C49 zirconium disilicide, pressure: 12 GPa
functional: MS-PBEl
density of states within about 0.2 eV of the Fermi level: 0.183 states/eV per atom

AuRh2Mg3 (Cmmm, #65), cell parameters taken from Mg3Rh2Ni
functional: HSE06
density of states within about 0.2 eV of the Fermi level: 0.167 states/eV per atom

In5CuY (P4/mmm, #123)
functional: LDA
density of states within about 0.2 eV of the Fermi level: 0.441 states/eV per atom

NbIrCo4 (F-43m)
functional: HSE06
density of states within about 0.2 eV of the Fermi level: 0.448 states/eV per atom
spin polarisation near the Fermi level: -78.71 %
largest spin moment on one atom: 2.151 μB

Ag4SrP2 (R-3m, #166)
functional: r²SCAN
density of states within about 0.2 eV of the Fermi level: 0.070 states/eV per atom

Al4CuMo (P4/mmm, #123)
functional: r²SCAN
density of states within about 0.2 eV of the Fermi level: 0.446 states/eV per atom
Drude plasma energy (mean over directions): 4.483 eV
Drude plasma energy (in the basal plane): 4.447 eV
Drude plasma energy (along c): 4.554 eV
resistivity times mean free path, ρλ (mean over directions): 14.81 10⁻¹⁶ Ω m²
resistivity times mean free path, ρλ (in the basal plane): 14.76 10⁻¹⁶ Ω m²

tricopper silicide (Pm-3m, #221), cell parameters taken from Cu3Ge
functional: r²SCAN+D3(BJ)
density of states within about 0.2 eV of the Fermi level: 0.287 states/eV per atom
mean Fermi velocity: 10.03 10⁵ m/s

Zn2AuCaSi (I4mm, #107)
functional: HSE06
density of states within about 0.2 eV of the Fermi level: 0.267 states/eV per atom

Pt8Ta (I4/mmm, #139)
functional: HSE12
density of states within about 0.2 eV of the Fermi level: 0.571 states/eV per atom

B20 AlPd, sheared by +2.25% between the [110] and [001] axes
functional: r²SCAN
density of states within about 0.2 eV of the Fermi level: 0.254 states/eV per atom
energy relative to the unstrained cell: 1.625 meV/atom
shear stress: 1.621 GPa

PdV5 (Cmmm, #65), cell parameters taken from Nb5Pd
functional: PBEsol
density of states within about 0.2 eV of the Fermi level: 1.482 states/eV per atom
spin polarisation near the Fermi level: 5.84 %
largest spin moment on one atom: 1.390 μB

CaYC4 (Cmmm), +3% uniaxial strain along [001]
functional: PBEsol
density of states within about 0.2 eV of the Fermi level: 0.153 states/eV per atom
energy relative to the unstrained cell: 6.054 meV/atom
uniaxial stress, positive in tension: 4.297 GPa

CuNiYMg (F-43m, #216), cell parameters taken from MgScNiCu
functional: SCAN
density of states within about 0.2 eV of the Fermi level: 0.559 states/eV per atom
mean Fermi velocity: 6.065 10⁵ m/s
largest spin moment on one atom: 0.000 μB

molybdenum diphosphide (Cmc2_1, #36), (100)-plane biaxial strain: +2%, cell clamped out of plane
functional: LDA
density of states within about 0.2 eV of the Fermi level: 0.167 states/eV per atom
energy relative to the unstrained cell: 16.54 meV/atom
mean in-plane stress, positive in tension: 9.023 GPa

PtTi3B4 (Pmmm, #47), cell parameters taken from V3PtB4
functional: BLYP
density of states within about 0.2 eV of the Fermi level: 0.384 states/eV per atom

Mo2W2TaC5 (P3m1, #156)
functional: OFR2
density of states within about 0.2 eV of the Fermi level: 0.288 states/eV per atom

NiV (P2_1/m, #11)
functional: r²SCAN
density of states within about 0.2 eV of the Fermi level: 1.169 states/eV per atom
mean Fermi velocity: 2.575 10⁵ m/s

CaF2-type nickel disilicide, (001)-plane biaxial strain: +2%, cell clamped out of plane
functional: LDA
density of states within about 0.2 eV of the Fermi level: 0.302 states/eV per atom
mean Fermi velocity: 6.921 10⁵ m/s
Drude plasma energy (mean over directions): 5.774 eV
Drude plasma energy (in the basal plane): 5.835 eV
Drude plasma energy (along c): 5.651 eV
resistivity times mean free path, ρλ (mean over directions): 12.13 10⁻¹⁶ Ω m²
experiment: unstrained NiSi2 (Fm-3m): plasma energy = 4.6 eV

ScPd2Al3 (P6/mmm)
functional: r²SCAN
density of states within about 0.2 eV of the Fermi level: 0.404 states/eV per atom

In2NSb (R3m, #160)
functional: r²SCAN
density of states within about 0.2 eV of the Fermi level: 0.396 states/eV per atom

RuB2-type osmium diboride, (001) biaxial strain, ε = +1%
functional: rev-vdW-DF2
density of states within about 0.2 eV of the Fermi level: 0.210 states/eV per atom

Ru5NiFe2 (I4/mmm, #139)
functional: r²SCAN
density of states within about 0.2 eV of the Fermi level: 1.190 states/eV per atom

WTi2Si6 (C222, #21)
functional: SCAN+rVV10
density of states within about 0.2 eV of the Fermi level: 0.263 states/eV per atom

TaAl2C3 (P-3m1, #164), cell parameters taken from Zr2TaC3
functional: r²SCAN
density of states within about 0.2 eV of the Fermi level: 0.287 states/eV per atom

WSc2B6 (P6/mmm, #191)
functional: PBEsol
density of states within about 0.2 eV of the Fermi level: 0.112 states/eV per atom
shear modulus (Hill average): 243.3 GPa
Young's modulus (Hill average): 552.0 GPa
elastic constant C11: 613.9 GPa
elastic constant C12: 54.34 GPa
elastic constant C13: 128.7 GPa

Ir2MoTiY (I-4m2, #119)
functional: PBEsol+SOC
density of states within about 0.2 eV of the Fermi level: 0.715 states/eV per atom

PdRuTi4 (P4/mmm, #123)
functional: r²SCAN
density of states within about 0.2 eV of the Fermi level: 0.660 states/eV per atom
Drude plasma energy (mean over directions): 3.888 eV
Drude plasma energy (in the basal plane): 4.181 eV
Drude plasma energy (along c): 3.221 eV
resistivity times mean free path, ρλ (mean over directions): 12.58 10⁻¹⁶ Ω m²
resistivity times mean free path, ρλ (in the basal plane): 11.12 10⁻¹⁶ Ω m²

AgPtMo6 (Pm-3, #200)
functional: HSE06
density of states within about 0.2 eV of the Fermi level: 0.580 states/eV per atom

GaZn2AgBa (Imm2, #44), pressure: 4 GPa
functional: HSE06
density of states within about 0.2 eV of the Fermi level: 0.344 states/eV per atom

Zr4C2TeSe (P-6m2)
functional: WC
density of states within about 0.2 eV of the Fermi level: 0.226 states/eV per atom

WTaS2Se2 (P3m1, #156)
functional: HSE06+D3(BJ)
density of states within about 0.2 eV of the Fermi level: 0.343 states/eV per atom

IrPd7 (Fm-3m)
functional: r²SCAN+SOC
remark: doubtful
density of states within about 0.2 eV of the Fermi level: 1.588 states/eV per atom